Calculated properties

Formula & Symmetry & System & Theory & E$_{form}$ [eV atom⁻¹] & observed \\
\hline
Cu$_{2}$ZrO$_{5}$ & No. 9 & - & r²SCAN & -1.69 & - \\
Ge$_{3}$MoSe$_{6}$ & No. 1 & - & r²SCAN+rVV10 & -0.39 & - \\
NiAs-type ferrous sulfide & - & - & r²SCAN+rVV10 & -0.45 & formation enthalpy = -22.72 kcal/mol (NiAs type, 298 K) \\
WFe$_{3}$ & No. 194 & without spin polarization & r²SCAN & 0.50 & - \\
CaLa$_{2}$ZrSe$_{6}$ & No. 12 & - & r²SCAN & -2.06 & - \\
digallium tritelluride & No. 9 & - & r²SCANh & -0.44 & Ga2Te3 (α, F-43m): formation enthalpy = -239 kJ/mol, or -0.495 eV/atom \\
beta-germanium(IV) selenide & - & without spin polarization & r²SCAN+rVV10 & -0.29 & GeSe2 (P21/c): formation enthalpy = -102 kJ/mol (by combustion calorimetry in fluorine) \\
Mg$_{3}$Pd$_{5}$Ti$_{3}$O$_{19}$ & No. 2 & - & r²SCAN+U & -1.81 & - \\
V$_{4}$ZnSi$_{3}$ & No. 12 & - & r²SCAN & -0.45 & - \\
Rb$_{4}$Ba$_{6}$Ni$_{5}$Ir$_{5}$O$_{30}$ & No. 164 & - & r²SCAN & -1.62 & - \\
Zr$_{3}$Tl$_{2}$B$_{4}$ & No. 164 & - & r²SCAN & -0.67 & - \\
SrZnTe$_{2}$ & No. 31 & without spin polarization & r²SCAN & -1.26 & - \\
Al3C & P3 & - & r²SCAN & -0.06 & - \\
W$_{7}$Ge$_{3}$ & No. 84 & - & r²SCAN & 0.29 & - \\
Lu$_{4}$FeVO$_{10}$ & No. 1 & - & r²SCAN+U & -3.25 & - \\
Ga$_{5}$RuO$_{4}$ & No. 2 & - & r²SCAN & -1.40 & - \\
V2NiH6 & Cm & - & r²SCAN & -0.15 & - \\
BaCrSb & P4/nmm & - & r²SCAN+rVV10 & -0.71 & - \\
MgCoPdO3 & Cm & - & r²SCAN+U & -1.55 & - \\
HP-bismuth trioxide & - & - & r²SCAN & -1.25 & Bi2O3 (P21/c): formation enthalpy = -138 kcal/mol (298 K) \\
CeTm2O4 & Pnma & - & r²SCAN+U & -3.74 & - \\
NaIn$_{4}$Bi$_{3}$ & No. 164 & - & r²SCAN+rVV10 & -0.07 & - \\
LiMnMoO4F & Cc & - & r²SCAN+U & -2.31 & - \\
Al$_{3}$NbO$_{6}$ & No. 12 & without spin polarization & r²SCAN & -3.06 & - \\